TaTi2C2Si [P6_3mc], +1.5% biaxial strain in the (0001) plane | DFT (PBE) | lattice parameter along the a axis 3.139 Å | lattice parameter c 17.61 Å | calculated density 7.264 g/cm³ | average nearest-neighbour interatomic distance 2.244 Å | shortest Ti nearest-neighbour distance 2.121 Å | maximum distance from Ti to its first-shell neighbors 2.215 Å
Rb3Ni2F7 [I4/mmm] | PBE+U | lattice parameter along the a axis 4.139 Å | lattice parameter c 22.14 Å
BiKS2 [R-3m] | PBEsol0 | calculated band-gap energy 2.67 eV [measured: band gap 1.55 eV (powder, diffuse reflectance)]
Ru2Mo2CN3 [P3m1] | DFT (PBE) | lattice parameter along the a axis 2.909 Å | lattice parameter c 11.45 Å | calculated density 8.865 g/cm³ | average nearest-neighbour interatomic distance 2.052 Å
AlGa3In2P6 [Cm] | r2SCAN meta-GGA | calculated band-gap energy 0.00 eV
Zn2MgO3 [P6_3mc], at 12 GPa | HSE06@PBE | calculated lowest direct band-gap energy E_dir 3.424 eV [measured: Zn2MgO3 (alloy, P63mc): band gap 3.99 eV (film, optical transmission)]
AlBP2 [P-6m2] | DFT-LDA | calculated band-gap energy 0.57 eV
ilmenite-type LiAsO3 [R-3] | r2SCAN meta-GGA (remark: doubtful) | harmonic average of the effective mass of holes over crystal directions 3.026 m₀
α-V2O5 [Pmmn] | MS2 | calculated band-gap energy 1.98 eV [measured: band gap 2.2 eV (indirect)]
LuSiGeNbO8 [I-4m2], at 8 GPa | r2SCAN meta-GGA | wavenumber of the lowest-lying optical phonon at the Brillouin zone centre (negative if imaginary) 63.67 cm-1 | mean high-frequency relative permittivity 4.306 | direction-averaged n(0) 2.075 | birefringence (ne − no) 0.074
ordered GaTe0.5Se0.5 [R3m], -1.5% biaxial strain in the (0001) plane | GW (G0W0@PBE) | calculated lowest direct band-gap energy E_dir 1.343 eV [measured: GaTe0.5Se0.5 (alloy, monoclinic, C2/m): band gap 1.8 eV (nanostructure, photoluminescence)]
Mo2Co [Fm-3m], at 16 GPa | rev-vdW-DF2 | volume per atom 14.5 A^3/atom
HfSSe [P3m1], +1% biaxial strain in the (0001) plane | MACE-MPA-0+D3(BJ) (machine-learned potential) | E_strain 2.113 meV per atom | direction-averaged in-plane stress σip (positive for tension) 1.458 GPa
InS, sheet, -1.2% uniaxial strain along a shortest lattice vector | PBE+D3(BJ)+SOC | ionization potential 6.33 eV
HgRu2Si [P4/mmm], -2.4% uniaxial strain along [110] | DFT (PBEsol) | lattice parameter along the a axis 2.902 Å | lattice parameter c 6.850 Å | calculated density 12.41 g/cm³ | average nearest-neighbour interatomic distance 2.550 Å | shortest Si nearest-neighbour distance 2.439 Å | maximum distance from Si to its first-shell neighbors 2.495 Å
Pb2ZrHfO6 [R3m], +1.6% uniaxial strain along [0001], other dimensions held | DFT-LDA | calculated lowest direct band-gap energy E_dir 2.892 eV
PbNi2O3 [Cmmm] | DFT-LDA | magnetic moment 0.08 Bohr magnetons per atom
Cd3SSeTe [P3m1], -1.5% biaxial strain in the (0001) plane | Stillinger-Weber (force field) | wavenumber of the lowest-lying optical phonon at the Brillouin zone centre (negative if imaginary) 53.99 cm-1
HgGeNP [P-6m2] | rev-vdW-DF2 | calculated band-gap energy 0.00 eV
alpha-Si3N4, +2.4% uniaxial strain along [11-20], other dimensions held | DFT (PBE) | calculated lowest direct band-gap energy E_dir 4.461 eV [measured: unstrained Si3N4 (P31c): optical gap 5.6 eV (powder, diffuse reflectance edge)]
CsCl-type RhAl | r2SCAN+rVV10 | calculated band-gap energy 0.00 eV
eta-AuSn4 [Ccce] | revPBE (remark: doubtful: it includes the strain energy of another functional's geometry) | ΔEf -0.05 eV/atom [measured: AuSn4 (η, PtSn4 type, Aea2): formation enthalpy -0.0819 eV/atom]
cubic TiBaO3 | GW (G0W0@LDA) | calculated band-gap energy 3.09 eV [measured: band gap 3.41 eV (thermal gap from high-temperature equilibrium conductivity (above 600 C), conductivity minimum vs PO2)]
Mo3NbN4 [P-3m1], on the lattice of HfMo3N4 | DFT (PBEsol) | average nearest-neighbour interatomic distance 2.182 Å | ⟨d⟩ from the Nb site to its 6 NNs 2.218 Å
α-NiS [P6_3/mmc], +2% biaxial strain in the (0001) plane | DFT (PBEsol) | lattice parameter along the a axis 3.474 Å | lattice parameter c 4.987 Å | calculated density 5.783 g/cm³ | average nearest-neighbour interatomic distance 2.362 Å | shortest S nearest-neighbour distance 2.362 Å | maximum distance from S to its first-shell neighbors 2.362 Å [measured: unstrained NiS (NiAs type, P63/mmc): density 5.5 g/cm³; unstrained NiS (hexagonal, P63/mmc): a = 9.616 Å]
ordered Sc0.5Al0.5N [C2/m], +0.8% biaxial strain in the (010) plane | DFT (PBE) | harmonic average of the effective mass of holes over crystal directions 0.422 m₀ | E_strain 1.745 meV per atom | direction-averaged in-plane stress σip (positive for tension) 3.715 GPa
Zr2CaBaO6 [Amm2] | rigid-ion Morse (force field) (remark: without LO-TO splitting) | ω_max(Γ) 911 cm-1
InScSe2Te, sheet | r2SCAN meta-GGA (remark: doubtful) | electron affinity 5.40 eV
ordered Ta0.5Nb0.5N [Imm2] | DFT (PBE) (remark: doubtful) | εs 25.6
ReMoS4, sheet, -1.6% biaxial strain in its plane | CHGNet 0.3.0 (machine-learned potential) | E_strain 5.817 meV per atom | average in-plane stress (tensile positive) -2.155 N/m
WO3 [P4/nmm] | DFT-LDA | elastic Debye temperature θD 536.0 K [measured: WO3 (phase not stated): Debye temperature 380 K (1 to 55 K, calorimetric, heat capacity)]
HgTe [P3221] | DFT (PBE) (remark: doubtful) | lattice parameter along the a axis 4.737 Å